| formula | symmetry | system | functional | result | observed |
|---|---|---|---|---|---|
| orthorhombic ordered InP₀.₂As₀.₈ | Imm2 | (100)-plane biaxial strain: +2.25% | r2SCAN | lattice constant a 4.234 Å; lattice parameter b 21.94 Å; cell parameter along the c axis 6.199 Å; crystal density 5.218 g cm⁻³; ⟨dNN⟩ 2.633 Å; shortest P–neighbor distance in the first coordination shell 2.598 Å | - |
| rhombohedral Ac₂SH₄ | R-3m | - | HSE06 | lattice constant a 4.181 Å; cell parameter along the c axis 22.78 Å; crystal density 7.081 g cm⁻³; ⟨dNN⟩ 2.547 Å | - |
| trigonal PdAuP₂ | P-3m1 | at a pressure of 2 GPa | r2SCAN | lattice constant a 3.750 Å; cell parameter along the c axis 5.493 Å; crystal density 9.069 g cm⁻³; ⟨dNN⟩ 2.527 Å; P-site bond length averaged over the 6 nearest neighbours 2.567 Å | - |
| hexagonal Mn₃Ge | P6₃/mmc | - | PBEsol | lattice constant a 5.086 Å; cell parameter along the c axis 4.106 Å; crystal density 8.573 g cm⁻³; ⟨dNN⟩ 2.480 Å; shortest Mn–neighbor distance in the first coordination shell 2.458 Å; longest Mn–X distance (X = first-shell neighbor) 2.627 Å | a = 5.36, c = 4.32 Å (hexagonal DO19) |
| orthorhombic NbCo₆Ti₅ | Cmmm | at a pressure of 8 GPa | r2SCAN | lattice constant a 4.179 Å; lattice parameter b 12.55 Å; cell parameter along the c axis 5.931 Å; crystal density 7.320 g cm⁻³; ⟨dNN⟩ 2.539 Å; shortest Co–neighbor distance in the first coordination shell 2.527 Å | - |
| orthorhombic ScMnGe | Pnma | - | PBEsol | lattice constant a 6.653 Å; lattice parameter b 3.737 Å; cell parameter along the c axis 7.666 Å; crystal density 6.012 g cm⁻³; ⟨dNN⟩ 2.558 Å | - |
| orthorhombic Ru₃NiAl₄ | Cmmm | uniaxial [001] strain of +1.6% | r2SCAN | lattice constant a 5.847 Å; lattice parameter b 11.69 Å; cell parameter along the c axis 3.049 Å; crystal density 7.490 g cm⁻³; ⟨dNN⟩ 2.544 Å; shortest Ni–neighbor distance in the first coordination shell 2.583 Å | - |
| HfZrSi2C4 | P3m1 | - | r2SCAN | lattice constant a 3.327 Å; cell parameter along the c axis 11.03 Å; crystal density 5.873 g cm⁻³; ⟨dNN⟩ 1.977 Å; shortest Zr–neighbor distance in the first coordination shell 2.109 Å; longest Zr–X distance (X = first-shell neighbor) 2.216 Å | - |
| rhombohedral Cr₃MnSe₈ | R-3m | - | r2SCAN+rVV10 | lattice constant a 6.997 Å; cell parameter along the c axis 17.83 Å; crystal density 5.553 g cm⁻³; ⟨dNN⟩ 2.480 Å | - |
| Cu2CrGeSe4 | I-42m | -3% biaxial strain in the (001) plane | PBEsol | lattice constant a 5.480 Å; cell parameter along the c axis 11.39 Å; crystal density 5.511 g cm⁻³; ⟨dNN⟩ 2.387 Å; shortest Se–neighbor distance in the first coordination shell 2.368 Å; longest Se–X distance (X = first-shell neighbor) 2.480 Å | - |
| Co2FeSi | Fm-3m | - | PBEsol | lattice constant a 5.545 Å; crystal density 7.863 g cm⁻³; ⟨dNN⟩ 2.401 Å; shortest Fe–neighbor distance in the first coordination shell 2.401 Å; longest Fe–X distance (X = first-shell neighbor) 2.401 Å | a = 5.64 Å (298 K) |
| C9H6CrO3 | P21/m | - | HSE06+D3 | lattice constant a 6.012 Å; lattice parameter b 10.96 Å; cell parameter along the c axis 6.547 Å; crystal density 1.677 g cm⁻³; ⟨dNN⟩ 1.144 Å; cell angle beta (conventional cell) 100.6 degrees | a = 6.023, b = 10.94, c = 6.517 Å (single crystal, 100 K, single-crystal X-ray diffraction, on the paper's own axes) |